DFT results

wurtzite gallium nitride [P6₃mc], ε_biax = +0.8% in the (101̄0) plane | GFN1-xTB (tight binding) | volume: 13 Å³ per atom [measured: unstrained GaN (P63mc): volume = 11.52 Å³/atom (diffraction)]
β-molybdenum digermanide [I4/mmm] | PET-OMat-S (machine-learned potential) | volume: 15 Å³ per atom [measured: MoGe2 (Pnma): volume = 15.65 Å³/atom (diffraction)]